Computed values

| crystal | space group | method | incompressibility [GPa] | experimental value |
|---|---|---|---|---|
| Cs2Mg(SeO4)2·6H2O | P21/c | r2SCAN | 24 | - |
| Ti₂MnIr₂AuAl₂ | P4̄m2 | r2SCAN | 213 | - |
| CaRu₄As₁₂ | Im3̄ | r2SCAN | 133 | - |
| Mn₂Co₂Ir₂GaSi | P4̄m2 | r2SCAN | 222 | - |
| LaGa₃(BO₃)₄ | R32 | r2SCAN | 188 | - |
| Sc₅RhCu₄ | P4/mmm | r2SCAN | 104 | - |
| Y₁₀Ga₃Bi₃ | P6̄2m | r2SCAN | 63 | - |
| Sr₂CaZn₂ | P4/mbm | r2SCAN | 25 | - |
| SrPdTl₂ | Cmcm | r2SCAN | 45 | - |
| Rh₃Ir₅ | Pmm2 | r2SCAN | 342 | - |
| Ba₄CaMo₃O₁₂ | Immm | r2SCAN+U | 145 | - |
| Cs₂SnTe₄ | Pnma | r2SCAN+rVV10 | 16 | - |
| Ba2Sr2PdAu2 | C2/m | r2SCAN | 27 | - |
| Ti₈Cu₃Ag | P4/mmm | r2SCAN | 130 | - |
| Mg₅HfPt₆ | Cmmm | r2SCAN | 143 | - |
| ordered MoTe₀.₅Se₀.₅S | P3m1 | r2SCAN+rVV10 | 52 | - |
| Y₂VPt₃Si₄ | P4̄m2 | r2SCAN | 154 | - |
| Ca₈Ga₂Sn | C2/m | r2SCAN | 27 | - |
| gillespite (BaFeSi₄O₁₀) | - | r2SCAN+U | 89 | bulk modulus = 62 GPa (gillespite I (tetragonal), single crystal, isothermal, static compression) |
| CaSc₂HfO₆ | R3 | r2SCAN | 165 | - |
| Ca₂SiO₄ | P2₁/m | r2SCAN | 108 | Ca2SiO4 (P21/c): bulk modulus = 103 GPa (powder) |
| RuCu3Zn4 | P4/mmm | r2SCAN | 150 | - |
| Ca₂Rh₄Ga₃Sn | P4̄m2 | r2SCAN | 111 | - |
| Ba₂InGaO₅ | Cmc2₁ | r2SCAN | 81 | - |
| Ca₃Ni₈In | R3m | r2SCAN | 113 | - |
| HfNbO₄ | Cmmm | r2SCAN | 229 | - |
| YZrRu₆B₄ | Pmmm | r2SCAN | 251 | - |
| Ca2NiRh4B4 | Fmmm | r2SCAN | 163 | - |
| Hf₂TiPt₉ | P4/mmm | r2SCAN | 253 | - |
| Mg₂NiIr | Fm3̄m | r2SCAN | 128 | - |
| Mn₂Sn₃O₈ | C2/m | r2SCAN+U | 131 | - |
| BaAgB₉O₁₅ | R3c | r2SCAN | 60 | - |